Calculated properties

HSE06 + SOC run on FeRuP4 (P2/m) finished: equilibrium electron-hole pair density of the undoped crystal at 600 K = 1.9e+15 cm^-3, equilibrium electron-hole pair density of the undoped crystal at 900 K = 1.6e+17 cm^-3
r2SCAN and PBEsol+U run on AgCrSnS3 (Cmcm) finished: wavenumber of the highest-lying longitudinal polar phonon = 357 cm-1
DFT (r2SCAN) run on laurionite (Pb(OH)Cl) (remark: without LO-TO splitting) finished: maximum zone-center phonon frequency (no LO-TO splitting) = 3750 cm-1; vs experiment: highest zone-centre phonon = 3506 cm⁻¹ (Raman microscopy)
r2SCAN + SOC run on Sc3GaO6 (Cmc2_1), free carriers (electrons) finished: thermopower S with 1e+18 carriers/cm³ at 900 K = -863 uV/K, thermopower S with 1e+19 carriers/cm³ at 900 K = -664 uV/K, thermopower S with 1e+20 carriers/cm³ at 900 K = -466 uV/K, thermopower S with 1e+21 carriers/cm³ at 900 K = -267 uV/K
DFT (r2SCAN) run on Zr10Ge7 (P-31m) finished: unscreened plasma energy ħω_pl = 2.5 eV, root mean square electron velocity on the Fermi surface = 0.32 ×10⁶ m/s, density of states at the Fermi level for both spins = 0.46 per eV per atom, EPC constant λ = 0.33, λ_tr = 0.35, phonon energy at 50% of the integrated transport EPC strength λ_tr = 17 meV
r2SCAN+U+rVV10 and HSE06 run on K2CoCl4 (P2_1/c) finished: ε_∞ = 2.54, ionic part of the relative permittivity = 2.91, refractive index (RI) = 1.59, birefringence Δn = 0.006, below-gap reflectance = 0.052, optical polarizability = 15.5 Å³ per formula unit
DFT (r2SCAN) run on MoSBr (F-43m) finished: one-dimensional r.m.s. amplitude of vibration of molybdenum atoms at 298 K = 0.070 Å, one-dimensional r.m.s. amplitude of vibration of sulfur atoms at 298 K = 0.083 Å, one-dimensional r.m.s. amplitude of vibration of bromine atoms at 298 K = 0.086 Å
r2SCAN+U run on Ba2CoUO6 (Fm-3m) finished: d_NN(U–O) = 2.08 Å, d_NN(Co–O) = 2.12 Å, d_NN(Ba–O) = 2.97 Å